DFT results

compound, space group, system, theory, remark, result, measured
BaCaMnF6, Aea2, -, PBE+U, -, magnetization M 0.00 μ_B/atom, -
hexagonal Ge2Sb2Te5, P-3m1, -, rev-vdW-DF2, -, average volume per atom 30.1 Å³/atom, -
wurtzite cadmium(II) telluride, -, -, DFT-r2SCAN, -, average volume per atom 35.3 Å³/atom, CdTe (F-43m): volume 34.01 Å³/atom (diffraction)
Cd2MgS2Se, Imm2, -, rSCAN, doubtful: it includes the strain energy of another functional's geometry, formation energy from the elements -1.05 eV atom⁻¹, -
O3-type sodium cobalt oxide, -, -, DFT-PBEsol, -, a-axis lattice constant 2.890 Å; length of lattice vector c 15.38 Å; density ρ 5.100 g cm⁻³; average nearest-neighbour interatomic distance 2.023 Å, "a = 2.886, c = 15.587 Å (O3-type layered, 300 K, hexagonal setting, synchrotron powder XRD)"
hafnium titanate, R-3m, -, HSE03, -, theoretical band-gap energy 2.72 eV, "HfTiO4 (orthorhombic, Pbcn): optical gap 3.42 eV (nanostructure, nanocrystalline sputtered film, allowed indirect transition, optical transmission)"
PbSrHf2O6, P4mm, -, DFT-r2SCAN, doubtful: it includes the strain energy of another functional's geometry, formation energy from the elements -3.17 eV atom⁻¹, -
MnFePt6, P4/mmm, -, DFT-PBE, -, formation energy from the elements -0.28 eV atom⁻¹, -
CuGaC2O6, R-3, -, DFT-PBEsol, -, formation energy from the elements -1.32 eV atom⁻¹, -
zirconium(IV) oxide, I41/amd, in the NbO2 lattice, DFT-r2SCAN, -, "average nearest-neighbour interatomic distance 2.015 Å; ⟨d_NN⟩ (Zr site, 6-fold coordination) 2.019 Å", -
Pb4CdSnTe6, P-3m1, -, MACE-MPA-0 (machine-learned potential), without LO-TO splitting, highest Γ-point phonon frequency 137 cm⁻¹, -
germanium(II) selenide, P63/mmc, -, DFT (LDA), -, density of states within about 0.4 eV of the Fermi energy 0.162 states/eV per atom, -
Mo2SSeTe2, Cm, -, DFT (LDA), "doubtful: the k-points may have missed a band edge, or a crossing of bands", conduction-band effective mass 0.76 m_0, -
HfNb5N6, P-31m, -, MACE-MPA-0 (machine-learned potential), -, Hill shear modulus 148.3 GPa; Young's modulus (Voigt–Reuss–Hill average) 391.5 GPa; C11 559.2 GPa; C12 261.0 GPa; C13 250.2 GPa; C33 620.8 GPa, -
Zr2SSe3, P3m1, -, GFN1-xTB (tight binding), doubtful: it relaxed to a cell whose proportions differ from the given one's by over 8%, density of states within about 0.4 eV of the Fermi energy 0.614 states/eV per atom; Hill shear modulus 14.70 GPa; Young's modulus (Voigt–Reuss–Hill average) 40.02 GPa; C11 104.3 GPa; C12 46.58 GPa; C13 20.27 GPa, -
Ir2Pb2O7 pyrochlore, -, +2% (111) biaxial strain, PET-OMat-S+D3(BJ) (machine-learned potential), -, strain energy E_s 10.04 meV per atom; average in-plane stress (tensile positive) 6.158 GPa, -
lead metaantimonate, P-31m, "ε_biax = +2.4% in the (10-10) plane, all other strains zero", r²SCAN+rVV10+SOC, -, hole effective mass m_h* harmonically averaged over directions 0.684 m_0; strain energy E_s 11.89 meV per atom; average in-plane stress (tensile positive) 5.186 GPa, -
V2NbN3, P-6, -, rSCAN, -, average volume per atom 10.0 Å³/atom, -
MoSSe, P-6m2, +6.75% shear strain between [11-20] and [1-100], SevenNet-0+D3(BJ) (machine-learned potential), -, lowest zone-center optical phonon frequency (negative if imaginary) 17.76 cm⁻¹, -
GdCo3B2, P6/mmm, uniaxial [0001] strain of +3%, DFT-PBE, -, density of states within about 0.2 eV of the Fermi energy 0.619 states/eV per atom; spin polarization near the Fermi level 11.65 %; maximum atom-resolved spin moment 7.147 Bohr magnetons, -
Ba2HfTe4, I4/mmm, +1.6% biaxial strain in the (001) plane, DFT-PBEsol, -, lattice strain perpendicular to the (001) planes -0.872 %, -
MnP-type nickel monosilicide, Pnma, sheared by +2.25% between the [010] and [100] axes, AM05, -, theoretical band-gap energy 0.00 eV, "unstrained NiSi (Pnma): band gap 0 eV (metallic, no gap)"
chalcopyrite LiInTe2, I-42d, -, DFT-PBEsol, -, bulk modulus B_0 27 GPa, -
Zr2S3Se, R3m, -, GFN1-xTB (tight binding), doubtful: it relaxed to a cell whose proportions differ from the given one's by over 8%, average volume per atom 21.7 Å³/atom, -
Cr2NF, R-3m, -, DFT-PBEsol, doubtful, "density ρ 5.578 g cm⁻³; average nearest-neighbour interatomic distance 1.905 Å; a-axis lattice constant 2.869 Å; length of lattice vector c 17.17 Å; ⟨d_NN⟩ (Cr site, 4-fold coordination) 1.911 Å", -
Ba2Ti2Fe2As4O, I4/mmm, sheared by +2.25% between the [001] and [110] axes, PET-MAD-S 1.6 (machine-learned potential), -, strain energy E_s 1.122 meV per atom; shear stress 0.806 GPa, -
antifluorite dimagnesium plumbide, -, uniaxial [110] strain of -1%, DFT-PBE, -, lowest zone-center optical phonon frequency (negative if imaginary) 160.3 cm⁻¹, -
ScInN2, C2/m, -, DFT-PBEsol, -, formation energy from the elements -0.92 eV atom⁻¹, -
Li6V2O7, C2/m, -, PBE+U, -, formation energy from the elements -2.41 eV atom⁻¹, -
Li3AuO3, P42/mnm, -, DFT-HSE06, -, theoretical minimum direct band gap 3.716 eV, -
NbZrC2, P4/mmm, -, DFT-r2SCAN, -, lowest zone-center optical phonon frequency (negative if imaginary) 213.9 cm⁻¹, -
Mo4Cr4CN7, P3m1, +1.6% (0001) biaxial strain, DFT-PBE, doubtful, lattice strain perpendicular to the (0001) planes -0.800 %, -